Experiment gives FePt3 (Pm-3m) an ordered moment of 3.3 μB (Cu3Au type, for Fe, atomically ordered, neutron diffraction). According to r²SCAN, isoferroplatinum (FePt3) (remark: not the ground state) has a D(E) averaged from about 0.4 eV below to about 0.4 eV above EF of 0.796 states/eV per atom, a degree of spin polarisation around EF of -31.78 % and a largest local magnetic moment (spin contribution) of 3.579 μ_B.
According to GGA-PBEsol, Ru2Ir (P63/mmc) has a ρ(300 K) of 7.1 μΩ cm.
According to SCAN, ZnScSe2 (R-3m) (on the lattice of MgScSe2) has a D(E) averaged from about 0.2 eV below to about 0.2 eV above EF of 0.549 states/eV per atom and an avg. Fermi velocity vF of 3.090 10⁵ m/s.
When PtCoO2 (delafossite 3R, R-3m) at ambient pressure is measured, the band gap is 0 eV (metallic, no gap). At the r²SCAN level, delafossite PtCoO2 (at 15 GPa) shows a calculated energy gap of 0.00 eV.
According to SCAN, SnSbTe3 (P2_1/m) (remark: doubtful: it includes the strain energy of another functional's geometry) has a ΔHf of -0.12 eV atom⁻¹.
At the r²SCAN level, Co2Si (P-62m) shows a D(E) averaged from about 0.2 eV below to about 0.2 eV above EF of 0.225 states/eV per atom, a degree of spin polarisation around EF of 2.92 % and a largest local magnetic moment (spin contribution) of 1.399 μ_B.
According to HSE, Cr2Tl (I4/mmm) (remark: without LO-TO splitting) has a highest optical phonon frequency at Γ of 374 cm^-1.
At the HSE12 level, C38-type MnGeAl shows a softest optical mode frequency at q = 0 (negative if unstable) of -65.70 cm^-1.
According to r²SCAN, Mg2CdZnS4 (I-42m) has a directionally averaged hole effective mass (harmonic mean) of 0.546 m0.
According to rMS-RPBEl, Sn2GeSi (Pmm2) (-1.5% uniaxial strain along [010]) has a D(E) averaged from about 0.2 eV below to about 0.2 eV above EF of 0.044 states/eV per atom, an elastic strain energy of 2.250 meV/atom and a σ_uniaxial (tensile > 0) of -1.653 GPa.
At the PET-OMAD-S (machine-learned potential) level, Zn5Se2Te3 (I-4m2) shows a softest optical mode frequency at q = 0 (negative if unstable) of 43.71 cm^-1.
At the MACE-MPA-0 (machine-learned potential) level, TaW5Rh2 (P-4m2) shows a bulk modulus B of 318 GPa.
At the TM level, Ca2Pt3Zn (R-3m) shows a D(E) averaged from about 0.4 eV below to about 0.4 eV above EF of 0.374 states/eV per atom.
At the GGA-PBEsol level, V2WSi6 (C222) shows a softest optical mode frequency at q = 0 (negative if unstable) of 157.0 cm^-1.
According to GGA-PBEsol, Y4C2SbP (P-6m2) has a C33 of 186.9 GPa, a C44 of 61.35 GPa, a Voigt-Reuss-Hill Poisson ratio ν_VRH of 0.276, a polycrystalline longitudinal sound velocity of 5.428 km s⁻¹, a transverse acoustic velocity vT in polycrystalline form of 3.017 km s⁻¹ and a Debye characteristic temperature from elastic data of 366.8 K.
At the GGA-PBEsol level, Lu2ScF9 (R-3) shows a calculated energy gap of 5.57 eV.
At the PET-MAD-S 1.6+D3(BJ) (machine-learned potential) level, Sb2Se3S (Cm) shows an atomic volume of 27.2 Å3/atom.
According to GGA-PBEsol, Rb2NaNbSe4 (I-42m) has a C13 of 5.54 GPa, a C33 of 39.21 GPa, a C44 of 1.07 GPa and a Voigt-Reuss-Hill Poisson ratio ν_VRH of 0.377.
According to r²SCAN, Ag2Ga2S3Te (C2) has a ⟨ε∞⟩ of 7.090 and a polarization-averaged long-wavelength refractive index of 2.663.
According to r²SCAN, VNbC2 (Pmm2) has a ΔHf of -0.16 eV atom⁻¹.
According to RPA@r2SCAN, Ta2ZrCN2 (P3m1) has a ΔHf of -1.11 eV atom⁻¹.
According to GGA-PBEsol, La3ScO (Pm-3m) has a softest optical mode frequency at q = 0 (negative if unstable) of 84.98 cm^-1, a λ of 0.443 and an electron mean free path at room temperature of 5.385 nm.
In the lab, CdZn3O4 (alloy, P63mc) shows a band gap of 2.46 eV (film, near-band-edge luminescence). At the HSE level, CdZn3O4 (P-4m2) shows a calculated energy gap of 1.83 eV.
At the evGW0@r2SCAN level, Cs2KCo3Se6 (C2/m) (+2.4% biaxial strain in the (100) plane) shows a calculated minimum direct band gap of 1.735 eV.